formula, space group, case, method, remark, result, measured
cubic Rb3FeH6, Fm-3m, -, LDA (VWN), -, maximum local spin moment 1.060 μB, -
K2CrAs2O8, Pba2, -, PBE+U, -, maximum local spin moment 2.120 μB, -
monoclinic CaTiCl5, C2/c, -, r2SCAN+D3(BJ), -, maximum local spin moment 0.863 μB, -
RuAg2Cu3, P3m1, +2.4% biaxial strain in the (0001) plane, DFT-r2SCAN, doubtful, maximum local spin moment 1.084 μB, -
trigonal Li14MnCuO9, P3, (0001) in-plane biaxial strain of +2%, DFT-HSE06, -, maximum local spin moment 3.997 μB, -
cubic V2Ti2O7, Fd-3m, -, DFT-HSE06, doubtful: two programs disagree under PBEsol, maximum local spin moment 1.928 μB, -
triclinic NiS2O7, P-1, -, AM05, -, maximum local spin moment 1.620 μB, -
cubic KMnCl3, -, "biaxially strained by -3% in the (111) plane, cell otherwise fixed", r2SCAN+rVV10, -, "maximum local spin moment 4.397 μB; E(ε) − E(0) 13.46 meV atom⁻¹; average in-plane normal stress (+ tensile, − compressive) -3.148 GPa", "unstrained KMnCl3 (β, Pnma): ordered moment = 3.78 μB (for Mn, spiral magnetic structure)"
monoclinic MnPtSe4, C2/m, -, r2SCAN+rVV10, -, maximum local spin moment 3.481 μB, -
MnGe2SeTe2, Immm, -, DFT-HSE06, not the ground state, maximum local spin moment 4.501 μB, -
MnFeSi, Cm, -, v2-sregTM, -, maximum local spin moment 2.063 μB, -
C8H32B6CrO2, P21/c, at 1.5 GPa, DFT-r2SCAN, "not the ground state; doubtful: the cells may be in different spin or electronic states, so their differences needn't come from the stated change", maximum local spin moment 1.960 μB, -
Na2MgCuF6, R3, -, DFT-r2SCAN, -, maximum local spin moment 0.825 μB, -
monoclinic Zr2Ti2CrN5, Cm, 120° spin spiral, DFT (LDA), -, maximum local spin moment 1.706 μB, -
C12H10CuN12, P-1, -0.75% biaxial strain in the (001) plane, PBE0-1/3, -, maximum local spin moment 0.785 μB, -
trigonal BaGdO6I, P312, -, SCAN+rVV10, -, maximum local spin moment 6.828 μB, -
monoclinic SmO2, C2/m, -, mTASK, -, maximum local spin moment 4.954 μB, -
orthorhombic HMnOI, Pmc21, -, DFT-HSE06, -, maximum local spin moment 4.581 μB, -
cubic NaAc2RuSe6, Fm-3m, -, DFT-PBEsol, not the ground state, maximum local spin moment 0.759 μB, -
MoPO4, Cmcm, at 15 GPa, DFT-HSE06, not the ground state, maximum local spin moment 2.600 μB, -
tetragonal GdAgOSe, P4/nmm, (001) in-plane biaxial strain of +1.5%, DFT-PBEsol, -, "maximum local spin moment 6.770 μB; E(ε) − E(0) 3.790 meV atom⁻¹; average in-plane normal stress (+ tensile, − compressive) 2.282 GPa", -
triclinic MnTiF6, P-1, (010) in-plane biaxial strain of -3%, HLE16, -, maximum local spin moment 4.721 μB, -
Gd2Mn2O7, C2/m, -3.6% uniaxial strain along [100], DFT-HSE06, -, maximum local spin moment 6.864 μB, -
triclinic Ni3As2O8, P-1, -, DFT-PBEsol, -, maximum local spin moment 1.533 μB, -
monoclinic CuNiO2, C2/m, ferromagnetic alignment, DFT-r2SCAN, -, maximum local spin moment 1.530 μB, -
rhombohedral Mn3WO6, R-3, -, DFT-PBEsol, not the ground state, maximum local spin moment 4.270 μB; median energy of optical excitations 2.008 eV, "Mn3WO6 (Ni3TeO6-type, R3): ordered moment = 4.2 μB (for Mn, 5 K, neutron powder diffraction)"
trigonal MnSe2, P-3m1, 120° spin spiral, rev-vdW-DF2, -, maximum local spin moment 2.717 μB; D(E) averaged from about 0.4 eV below to about 0.4 eV above E_F 0.643 states/eV per atom, "MnSe2 (cubic, Pa-3): ordered moment = 5 μB (for Mn, 4.2 K)"
tetragonal EuAgTeF, P4/nmm, -3% strain applied along the [110] axis, DFT-HSE06, -, maximum local spin moment 6.721 μB, -
orthorhombic Cr2O3, Immm, 120° spin spiral, HISS, -, maximum local spin moment 2.439 μB; energy relative to the ferromagnetically initialized state -20.87 meV per Cr atom, "Cr2O3 (corundum, R-3c): ordered moment = 2.8 μB (for Cr, neutron diffraction)"
trigonal BaFeSbO6, P312, same cell size and shape as BaRuSbO6, DFT-PBEsol, -, maximum local spin moment 2.302 μB; median energy of optical excitations 3.298 eV, -
Mn2FeMoO6, R3, -, DFT-r2SCAN, "doubtful: the run may have ended in a false, metastable or unconverged electronic or spin state", maximum local spin moment 4.221 μB, "ordered moment = 3.8 μB (for Mn, 10 K, powder neutron diffraction)"
triclinic CuV2O6, P-1, -, DFT-r2SCAN, -, maximum local spin moment 0.662 μB, "ordered moment = 0.72 μB (triclinic, for Cu, 0 K, powder neutron diffraction with NMR extrapolation)"